Calculated properties

MN15-L gives B2 N1 P1 (space group P3m1, trigonal) ((11$\bar{2}$0)-plane biaxial strain: -1.5%) (remark: doubtful: the gap is so narrow that the bands may be crossed or inverted) a calculated smallest direct gap of 1.074 eV.
DD-RSH-CAM gives Cs3 F1 O4 Se1 (space group P$\bar{4}$3m, cubic) a calculated smallest direct gap of 9.071 eV.
HSEsol+SOC predicts that Li2 S3 Si1 (space group Cc, monoclinic) has a calculated smallest direct gap of 4.142 eV.
optB88-vdW predicts that Ba2 Cd2 O2 Se1 Te1 (space group P3m1, trigonal) (in the Ba$_{2}$Zn$_{2}$O$_{2}$SeTe lattice) has a calculated smallest direct gap of 0.969 eV.
GW (G₀W₀@r²SCAN) gives Mg1 N2 Zr1 (space group R$\bar{3}$m, rhombohedral) ((0001)-plane biaxial strain: -2%) a calculated smallest direct gap of 2.784 eV.
CAM-B3LYP predicts that GaAl2B2As5 (space group R3m) has a calculated smallest direct gap of 3.645 eV.
In experiments on Si (phase not stated), the smallest direct gap is 3.4 eV (4.2 K, at the Γ point). HSE06 predicts that bct Si (space group I4/mmm) has a calculated smallest direct gap of 0.978 eV.
N12 predicts that Al4 As1 P2 Sb1 (space group Amm2, orthorhombic) ((001)-plane biaxial strain: +1.5%) has a calculated smallest direct gap of 0.737 eV.
DSH predicts that Al1 Cd1 Cu1 S3 (space group Cm, monoclinic) ((001)-plane biaxial strain: -2%) has a calculated smallest direct gap of 2.682 eV.
rSCAN gives Al2 As2 B1 P1 (space group P3m1, trigonal) ((0001)-plane biaxial strain: +1%) a calculated smallest direct gap of 0.552 eV.
PBEsol+U gives RbZn4P3 (space group R-3m) (on the lattice of KZn4P3) a calculated smallest direct gap of 0.662 eV.
DD-RSH-CAM gives cubic antiperovskite Li$_{3}$SH a calculated smallest direct gap of 6.400 eV.
When Al2 Cd1 S4 (I-4) is measured, the band gap is 3.82 eV (single crystal, 295 K, transmittance and reflectance). HSE06+D3(BJ) predicts that Al2 Cd1 S4 (space group R$\bar{3}$m, rhombohedral) has a calculated smallest direct gap of 2.650 eV.
DD-r²SCANH gives Mg1 P1 Sb3 Si2 Zn1 (space group P1, triclinic) (-0.8% uniaxial deformation along [001]) a calculated smallest direct gap of 1.325 eV.
PBEsol+D3(BJ) gives Ba2 O1 P2 Sr2 (space group I4/mmm, tetragonal) ((001)-plane biaxial strain: +2%) a calculated smallest direct gap of 0.479 eV.
GAM gives Cd1 Hg2 S3 Te1 Zn1 (space group Amm2, orthorhombic) ([010]–[001] shear strain: +6.75%) a calculated smallest direct gap of 0.153 eV.